Computed values

PBEsol gives a Te atom occupying an In lattice site in B1 indium mononitride (1 out of 16) a computed ε(lowest unoccupied) − ε(highest occupied) of 0.000 eV.
r2SCAN predicts that Tl5Te2Br (I4/mcm, No. 140) has a computed largest gap near EF of 0.434 eV and a computed ε(lowest unoccupied) − ε(highest occupied) of 0.434 eV.
HSE06 predicts that the (100) surface of KLi2Sb (Pmmn) (14.2 Å film) has a computed direct gap Eg,dir of 1.728 eV.
HSE06 gives a Sc atom occupying a Ti lattice site in a sheet of HfZrTi2S8 (1 out of 6) a computed largest gap near EF of 1.364 eV and a computed ε(lowest unoccupied) − ε(highest occupied) of 0.000 eV.
PBEsol gives Ti3SiO8 (Pm, No. 6) a computed largest gap near EF of 2.628 eV and a computed ε(lowest unoccupied) − ε(highest occupied) of 2.628 eV.
Stillinger-Weber (force field) gives Cd3HgZnS5 (R3m) a bulk modulus K of 70 GPa.
PBEsol gives the (11-20) surface of RuNi (P3m1) (6.6 Å film) a specific surface energy of 3.1 J m-2.
r2SCAN predicts that a neutral Fr monovacancy (next to 6 Br) in Fr4ClBr3 (Pm-3m, No. 221) (cell size N_atoms = 32) has a total magnetization of the cell of 1 μ_B and a max. atomic spin moment ms of 0.135 μ_B.
rev-vdW-DF2 predicts that a Ta atom occupying a Bi lattice site (site 1 of 3) in nevskite (bismuth monoselenide) (1 out of 18) (remark: doubtful: it includes the strain energy of another functional's geometry) has a ΔE_sub of 0.8 eV.
r2SCAN predicts that FeSi-type ruthenium monosilicide has a computed largest gap near EF of 0.297 eV and a computed ε(lowest unoccupied) − ε(highest occupied) of 0.297 eV. When RuSi (P213) is measured, the band gap is 0.26 eV (electrical transport).
r2SCAN predicts that NbNiSi2 (P4/nmm) has a DOS within ~0.2 eV of EF of 0.403 states/eV per atom, a spin polarization near the Fermi level of -24.31 % and a max. atomic spin moment ms of 0.403 μ_B.
r2SCAN+rVV10 gives a two-dimensional crystal of GeSb2SeTe3 (Pm, No. 6) (2 ML) a mean nearest-neighbour (NN) spacing of 2.896 Å, a thickness between the outermost atoms of 25.05 Å and a mean interlayer spacing ⟨d⟩ of 13.96 Å.
PBEsol predicts that Fe substituting for Cr (site 2 of 4) in Ta3Cr8Ga (P3m1) (1 in 24) has a ΔE_sub of -0.4 eV.
r2SCAN predicts that a neutral Au monovacancy in AuCu2In (I-4m2, No. 119) (cell size N_atoms = 36) has a DOS within ~0.4 eV of EF of 0.293 states/eV per atom.
PET-OMat-S (machine-learned potential) gives CaCo2N2 (I4/mcm) a V/N of 14 Å³ per atom.
vdW-DF-C09 predicts that the (100) surface of ZrIr2In (I4/mmm) (6.4 Å film) has a DOS within ~0.2 eV of EF of 0.853 states/eV per atom.
LDA gives the (11-20) surface plane of TiTa2NbMo4 (R-3m, No. 166) (11.3 Å thin film) a work function φ of 4.5 eV.
r2SCAN+rVV10 predicts that a neutral Mn monovacancy in α-PbO2-type manganous fluoride (cell size N_atoms = 24) has a total magnetization of the cell of 3 μ_B and a max. atomic spin moment ms of 4.388 μ_B.
PBEsol predicts that a neutral Te monovacancy in BeZn2Se2Te (P3m1, No. 156) (24-atom host supercell, chemical potentials taken from the elemental phases) has an E_f of 3.7 eV.
HSE06 predicts that an O atom occupying a F lattice site (3-fold site) in KCd2F5 (Immm, No. 71) (1 out of 20) has a computed ε(lowest unoccupied) − ε(highest occupied) of 3.263 eV, a total magnetization of the cell of 1 μ_B and a max. atomic spin moment ms of 0.891 μ_B.
r2SCAN predicts that YbPdIr (Imma, No. 74) (remark: doubtful: two programs disagree under PBEsol) has an enthalpy of formation of -0.8 eV/atom.
HISS predicts that the (10-10) surface plane of Mn3Cu4Ge2 (P-62m, No. 189) (6.0 Å thin film) has a work function φ of 4.4 eV.
r2SCAN predicts that the (110) surface plane of Sc4Ni5Zn (P4/mmm, No. 123) (8.8 Å thin film) (remark: doubtful) has a DOS within ~0.2 eV of EF of 0.519 states/eV per atom.
r2SCAN gives a Ta atom occupying a Mo lattice site in SnMoO4 (I4_1md, No. 109) (1 out of 4) (remark: not the ground state; doubtful: the average over energy may be far from the value at the Fermi level itself, and can even change the other way) a DOS within ~0.4 eV of EF of 0.129 states/eV per atom.